Au (No. 225) by DFT-PBE -> K0 147 GPa; vs measured: bulk modulus 173.2 GPa (298 K, isothermal)
Cs2S (No. 194) by DFT-PBEsol -> K0 19 GPa; vs measured: Cs2S (Pnma): bulk modulus 6.7 GPa
bcc In by DFT-PBE -> K0 33 GPa; vs measured: In (I4/mmm): bulk modulus 41.8 GPa (synchrotron powder X-ray diffraction to 56 GPa)
ordered SnS0.5Se0.5 (No. 26) by rVV10 -> K0 31 GPa
Ge3S2Se (P-3m1) by DFT-PBEsol -> K0 70 GPa
MnCoNi2 (No. 47) by MEAM (force field) -> K0 182 GPa
Nb3Al3C5 (P63/mmc) by PET-MAD-S 1.6 (machine-learned potential) -> K0 208 GPa
ordered GaP0.4As0.4Sb0.2 (No. 160) by SevenNet-0 (machine-learned potential) -> K0 58 GPa
TaAs (No. 109) by DFT-PBEsol -> K0 191 GPa
hexagonal diamond Si (No. 194) by PET-OMat-S (machine-learned potential) -> K0 92 GPa; vs measured: Si (Fd-3m): bulk modulus 98.8 GPa (300 K)
NiCoB2 (No. 31) by SevenNet-l3i5 (machine-learned potential) -> K0 291 GPa
Ba3ZrSn2O9 (No. 123) by rigid-ion Morse (force field) -> K0 163 GPa
Ta (No. 229) by vdW-DF-cx -> K0 209 GPa; vs measured: bulk modulus 196 GPa (298 K)
SnPb3Se2Te2 (No. 12) by PET-OMAD-S (machine-learned potential) -> K0 44 GPa
Hf3S5Se (No. 156) by PBE+D3(BJ) -> K0 40 GPa
AlN (No. 187) by optB88-vdW -> K0 100 GPa; vs measured: AlN (wurtzite, P63mc): bulk modulus 207.9 GPa
GeSi5 (No. 156), same cell size and shape as SnSi5 by DFT-PBEsol -> K0 61 GPa
B1 InSe by DFT-PBE -> K0 50 GPa; vs measured: bulk modulus 51.2 GPa (rock-salt, high-pressure phase, extrapolated to zero pressure, powder XRD)
SnGeSi2O8 (Pmmm) by rigid-ion Morse (force field) -> K0 279 GPa
RbMgScN2 (P-4m2) by DFT-PBE -> K0 46 GPa
FeCo3PtNi3 (P-4m2) by MACE-MPA-0 (machine-learned potential) -> K0 208 GPa
ZrZn3 (No. 221) by AM05 -> K0 123 GPa
ordered Ge0.5Si4.5C (No. 6) by PET-OMAD-S (machine-learned potential) -> K0 108 GPa
Ni (No. 225) by DFT-PBEsol -> K0 225 GPa; vs measured: bulk modulus 186 GPa